Calculated properties

Q: What does r2SCAN-L give for rock-salt zirconium mononitride (Fm$\bar{3}$m, No. 225) ((111) in-plane biaxial strain of -1.6%)?
A: The average volume per atom is 12 Å³ per atom.
Experimentally, unstrained ZrN (Fm-3m) has a volume of 11.99 Å³/atom (diffraction).

Task: estimate the PBEsol result for monoclinic Ba2 Cd3 O6 Zn1 (C2, No. 5).
Answer: average volume per atom 15 Å³ per atom

Q: What does HSE06 give for In3Ga2P3Bi2 (R3m)?
A: The average volume per atom is 28 Å³ per atom.

Task: estimate the r²SCAN result for monoclinic Bi1 Li2 Te4 Y1 (P2/m, No. 10).
Answer: average volume per atom 30 Å³ per atom